* RbTlAg2Cl6 (R3): HSE06 calculated least direct gap 1.85 eV, calculated band gap with spin-orbit coupling 1.81 eV, calculated least direct gap with spin-orbit coupling 1.84 eV
* AgSbS2 (Fdd2): r2SCAN calculated least direct gap 0.90 eV, calculated band gap with spin-orbit coupling 0.69 eV [experiment: AgSbS2 (miargyrite, monoclinic, Cc): band gap = 1.72 eV (powder, diffuse reflectance spectroscopy); AgSbS2 (phase not stated): band gap = 1.73 eV]
* Ba2YBiO6 (R-3): HSE06 calculated least direct gap 3.80 eV, calculated band gap with spin-orbit coupling 3.85 eV, calculated least direct gap with spin-orbit coupling 3.85 eV
* TlCoVCl6 (C2): HSE06 calculated least direct gap 2.78 eV, calculated band gap with spin-orbit coupling 2.73 eV
* Sr2AgCuF8 (P-1): HSE06 calculated least direct gap 3.63 eV
* Cs2NaAlP2 (Ibam): HSE06 calculated least direct gap 2.51 eV, calculated band gap with spin-orbit coupling 2.26 eV
* KMg4Sb3 (P4/mmm): HSE06 calculated least direct gap 1.53 eV, calculated band gap with spin-orbit coupling 1.10 eV, calculated least direct gap with spin-orbit coupling 1.38 eV
* MnO(SO4) (Pnma): HSE06 calculated least direct gap 2.07 eV
* CsRbPb2Bi2 (Imm2): HSE06 calculated least direct gap 0.62 eV, calculated band gap with spin-orbit coupling 0.38 eV, calculated least direct gap with spin-orbit coupling 0.49 eV
* Mn5CrO8 (C2/m): HSE06 calculated least direct gap 2.54 eV
* K3YPu2Te6 (C2/m): HSE06 calculated least direct gap 2.17 eV
* C20H28Cl2CoN8O12 (P-1): HSE06 calculated least direct gap 4.21 eV
* BaLa2PdO5 (P4/mbm): HSE06 calculated least direct gap 4.30 eV, calculated band gap with spin-orbit coupling 4.24 eV
* BaSrInSbO6 (F-43m): HSE06 calculated least direct gap 2.89 eV, calculated band gap with spin-orbit coupling 2.89 eV, calculated least direct gap with spin-orbit coupling 2.89 eV
* MgZn3F8 (Cm): HSE06 calculated least direct gap 7.02 eV, calculated band gap with spin-orbit coupling 6.56 eV
* CsLiS (P4/nmm): HSE06 calculated least direct gap 3.45 eV, calculated band gap with spin-orbit coupling 3.41 eV
* LaAlGe2O7 (P2_1/c): HSE06 calculated least direct gap 5.65 eV, calculated band gap with spin-orbit coupling 5.34 eV
* In2HfI2Br4 (C2/m): r2SCAN+rVV10 calculated least direct gap 2.59 eV, calculated band gap with spin-orbit coupling 2.27 eV
* Ca3MnCl8 (R-3m): HSE06 calculated least direct gap 5.40 eV
* SrGaIrO6 (P312): HSE06 calculated least direct gap 0.82 eV
* Zn3OF4 (Cc): r2SCAN calculated least direct gap 2.59 eV
* C8H22MnSi2 (P-1): HSE06 calculated least direct gap 4.68 eV
* ZnMn2O4 (I41/amd): GW (G0W0@r2SCAN) calculated least direct gap 2.44 eV, calculated band gap with spin-orbit coupling 2.35 eV, quasiparticle weight at valence top 0.71, quasiparticle weight at conduction bottom 0.70 [experiment: band gap = 1.7 eV (spinel, p-type)]
* La2InGaO6 (P2_1/c): HSE06 calculated least direct gap 4.89 eV, calculated band gap with spin-orbit coupling 4.89 eV
* TbHoCF2 (P3m1): HSE06 (remark: 4f levels left out) calculated least direct gap 2.06 eV
* TlRa2LaCu2O7 (Pmm2): HSE06 calculated least direct gap 2.27 eV, calculated band gap with spin-orbit coupling 2.25 eV
* Ba3AgBiO6 (R-3c): HSE06 calculated least direct gap 3.02 eV, calculated band gap with spin-orbit coupling 2.73 eV, calculated least direct gap with spin-orbit coupling 2.99 eV
* C17H14CuN3S (P-1): HSE06 calculated least direct gap 2.15 eV, calculated band gap with spin-orbit coupling 2.15 eV
* double perovskite Cs2NaDyBr6: HSE06 (remark: 4f levels left out) calculated least direct gap 5.54 eV
* NaTlWF6 (P-31c): r2SCAN+U calculated least direct gap 2.22 eV, calculated band gap with spin-orbit coupling 2.17 eV
* WAs2O8 (C2/m): HSE06 calculated least direct gap 4.13 eV, calculated band gap with spin-orbit coupling 4.12 eV, calculated least direct gap with spin-orbit coupling 4.12 eV
* C22H16Cl2N6O4 (P-1): HSE06 calculated least direct gap 2.47 eV, calculated band gap with spin-orbit coupling 2.33 eV